{"formula": "hexagonal ZnTe", "sg": "P6422", "xc": "DFT (LDA)", "V/N [Å3/atom]": 25, "experimental value": "ZnTe (F-43m): volume = 28.22 Å³/atom (diffraction)"}
{"formula": "monoclinic In3AlAs2Bi2", "sg": "Cm", "xc": "DFT-PBE", "V/N [Å3/atom]": 33}
{"formula": "orthorhombic HfSnS4", "sg": "Cmmm", "xc": "PET-OMAD-S (machine-learned potential)", "V/N [Å3/atom]": 22}
{"formula": "trigonal Ga5In3Se6S2", "sg": "P3m1", "case": "(0001) biaxial strain, ε = +2%", "xc": "rev-vdW-DF2", "V/N [Å3/atom]": 27}
{"formula": "rhombohedral GaCuO2", "sg": "R3m", "case": "(0001) biaxial strain, ε = -3%", "xc": "DFT-PBEsol", "V/N [Å3/atom]": 12, "experimental value": "unstrained GaCuO2 (R-3m): volume = 11.32 Å³/atom (diffraction)"}
{"formula": "Pd", "xc": "DFT (LDA)", "V/N [Å3/atom]": 14, "experimental value": "volume = 14.75 Å³/atom (diffraction)"}
{"formula": "LiPd2As", "sg": "Fm-3m", "xc": "DFT-PBE", "V/N [Å3/atom]": 15}
{"formula": "cubic SnCuAg2", "sg": "Fm-3m", "xc": "DFT-PBEsol", "V/N [Å3/atom]": 17}